[PET-OMat-S (machine-learned potential)] Ag1 Ti2 (I4/mmm), P = 3 GPa: volume = 16.9 Å³/atom
[GGA-PBE] RuAl2B6 (R-3m): volume = 8.6 Å³/atom
[PET-OMAD-S (machine-learned potential)] Ag6 I2 S1 Te1 (C2): volume = 24.8 Å³/atom
[SevenNet-l3i5 (machine-learned potential)] ordered Hf0.5Ti0.5O2 (C2/m), (001) plane strained biaxially by +4.5%: volume = 14.3 Å³/atom
[revPBE] In4GaAlN6 (Cm), +1% uniaxial strain along [001]: volume = 14.8 Å³/atom
[MACE-MPA-0 (machine-learned potential)] L12 FeCu3 (Pm-3m) (remark: not the ground state): volume = 12.2 Å³/atom
[GGA-PBE] wurtzite magnesium telluride, (10-10) plane strained biaxially by +3%: volume = 35.5 Å³/atom [experiment: unstrained MgTe (P63mc): volume 32.42 Å³/atom (diffraction)]
[GGA-PBE] cubic double perovskite Sr2GaSbO6: volume = 13.0 Å³/atom
[GGA-PBE] zinc-blende cadmium oxide: volume = 16.8 Å³/atom [experiment: CdO (Fm-3m): volume 12.94 Å³/atom (diffraction)]
[PET-OMAD-S (machine-learned potential)] Cl1 Li4 N1 (R-3m), (0001) plane strained biaxially by -3%: volume = 11.8 Å³/atom
[GGA-PBEsol] Cd1 Cu1 In1 O3 (P3m1), P = 20 GPa: volume = 10.8 Å³/atom
[AM05] Ge4 Ni3 Pt1 (Pm): volume = 13.9 Å³/atom
[rigid-ion Morse (force field)] Ni1 O3 Zn2 (Cm) (remark: not the ground state): volume = 11.7 Å³/atom
[MEAM (force field)] MnFeCo2 (I-4m2) (remark: not the ground state): volume = 11.5 Å³/atom
[PET-MAD-S 1.6 (machine-learned potential)] ScGaAl2N4 (P3m1), +0.75% biaxial strain in the (0001) plane: volume = 11.7 Å³/atom
[GGA-PBEsol] In3AlP4 (P3m1): volume = 24.1 Å³/atom